Simulation summary

## TaTiO4I in Pm, spin polarization neglected
r2SCAN+rVV10 results
volume: 16.2 Å³ per atom

## Lu3Li3Si2C in P-62m
r2SCAN results
volume: 16.8 Å³ per atom

## NaLi2H3 in Immm
r2SCAN results
volume: 10.2 Å³ per atom

## CdAu2Y2 in P4/mbm
r2SCAN results
volume: 23.3 Å³ per atom

## NaHSe in Pmn21
r2SCAN results
volume: 19.4 Å³ per atom

## BaSbO2I in Cmcm
r2SCAN+rVV10 results
volume: 24.1 Å³ per atom

## Pb4B5P5O24 in C2
r2SCAN results
volume: 12.4 Å³ per atom

## MgBF5 in C2/c
r2SCAN+rVV10 results
volume: 11.2 Å³ per atom

## Pd3Ga2Al3Si in Imm2
r2SCAN results
volume: 16.8 Å³ per atom

## W2BeO7 in Pnn2
PBE results
volume: 13.4 Å³ per atom

## double perovskite MgBa2TeO6
r2SCAN results
volume: 13.5 Å³ per atom

## Y2AsO4N3 in P-1
r2SCAN+rVV10 results
volume: 14.5 Å³ per atom

## RhRuLi4Si3 in Imm2
r2SCAN results
volume: 15.8 Å³ per atom

## Pd2ThGe2 in I4/mmm
r2SCAN results
volume: 18.9 Å³ per atom

## Pt2LaB in P6222
r2SCAN results
volume: 17.8 Å³ per atom
experimental value: volume 17.38 Å³/atom (diffraction)

## YLa3Sb2 in P-4m2
r2SCAN results
volume: 32.7 Å³ per atom